DFT results

- SnPbGeSi (space group Pmm2, No. 25), +3% biaxial strain in (001), no Poisson relaxation: DFT (PBEsol) calculated bandgap 0.00 eV
- NbO2 (space group I41/amd), -1.5% biaxial strain in the (110) plane: DFT-LDA volume 11.2 A^3/atom; vs measured: unstrained NbO2 (I41/a): volume 11.69 Å³/atom (diffraction)
- rock-salt SnS (space group Fm-3m), +2% biaxial strain in the (001) plane, other dimensions held: mBJ+SOC (remark: doubtful: so small a gap may close between the k-points) calculated bandgap 0.09 eV; vs measured: unstrained SnS (orthorhombic, Pnma): band gap 1.09 eV (300 K)
- Ni2Si (space group P-62m), at 5 GPa: optB88-vdW calculated bandgap 0.00 eV; vs measured: Ni2Si (Pnma) at ambient pressure: band gap 0 eV (metallic, no gap)
- ZrSi3O8 (space group P3, No. 143), -0.8% [0001] uniaxial strain: DFT (r2SCAN) volume 18.3 A^3/atom
- Li3VO4 (space group Pnma), +3% uniaxial strain along [001]: DFT (PBEsol) strain energy 1.560 meV per atom, uniaxial stress σ (positive in tension) 1.886 GPa
- CsGaBrF2 (space group Imm2, No. 44): DFT (PBE) frequency of the lowest Γ-point optical mode (negative values denote imaginary frequencies) -35.08 1/cm, direction-averaged optical dielectric constant 2.600
- Ge2BiSbTe5 (space group P1, No. 1), ordered P1 structure with 44% unlike-atom pairs: DFT-LDA (remark: doubtful: it includes the strain energy of another functional's geometry) energy relative to the ordered Cm structure -2.697 meV per atom
- Ti4HfCN4 (space group R3m, No. 160): PET-OMat-S (machine-learned potential) (remark: without LO-TO splitting) highest optical phonon frequency at Γ 648 1/cm
- BiRuO3 (space group Pm-3m, No. 221): DFT (PBEsol) lattice parameter along the a axis 3.922 Å, crystal density 9.852 g/cc, average nearest-neighbor distance 2.124 Å
- Hf3S4Se2 (space group P-3m1, No. 164): optB88-vdW (remark: doubtful: the gap is so narrow that the bands may be inverted) effective mass of electrons 0.59 m_e
- 4H-Ag, initially P63/mmc: PBE+D2 DOS near E_F (about ±0.2 eV) 0.280 states/eV per atom, Fermi velocity averaged over the Fermi surface 13.54 10⁵ m/s
- Ni7AuIn4 (space group P-6m2), at 16 GPa: DFT (PBEsol) relative volume change -8.174 %
- CdZn5O6 (space group Cm), +1.6% uniaxial strain along [001]: PET-MAD-S 1.6 (machine-learned potential) volume 12.5 A^3/atom
- WTe2, isolated sheet, biaxial strain ε_∥ = +1%: SevenNet-0 (machine-learned potential) strain energy 1.423 meV per atom, average in-plane stress (tensile positive) 0.588 N/m
- Ge3SiO8 (space group R-3, No. 148), +1.2% (0001) biaxial strain: DFT (PBEsol) volume 8.5 A^3/atom
- CuFe11O17 (space group Cm, No. 8): PBE+U lattice parameter along the a axis 10.44 Å, unit cell dimension b 6.014 Å, unit-cell parameter c 12.66 Å, conventional unit-cell parameter β 106.1 °
- GaAlP2 (space group R3m), +1.2% shear strain between [0001] and [1-100]: DFT (PBEsol) (remark: without LO-TO splitting) highest optical phonon frequency at Γ 457 1/cm
- Ga5AsSb4 (space group Imm2, No. 44): PBEsol+D3 enthalpy of formation -0.16 eV atom⁻¹
- LiSbO2 (space group P4mm, No. 99), +1.6% [110] uniaxial strain, lateral dimensions fixed: HSE06@PBE (remark: doubtful: the step to a band edge, which was taken from another method's bands, may not hold here) calculated bandgap 1.89 eV
- B2NAs (space group P-4m2, No. 115): DFT (r2SCAN) calculated bandgap 0.16 eV
- ZrSi2O6 (space group C222, No. 21), +4.5% biaxial strain in (010), no Poisson relaxation: DFT (PBE) average nearest-neighbor distance 1.702 Å, minimum first-shell coordination distance d_min of O 1.662 Å, distance from oxygen to the furthest atom in its first coordination sphere 1.675 Å
- Si2GeO6 (space group C222, No. 21), +2% biaxial strain in (001), no Poisson relaxation: rigid-ion Morse (force field) strain energy 9.720 meV per atom, mean in-plane stress (negative in compression) 5.064 GPa
- α-quartz SiO2, -1% (0001) biaxial strain: MS2 calculated bandgap 6.35 eV; vs measured: unstrained SiO2 (quartz, P3121): band gap 9.0 eV (approximate)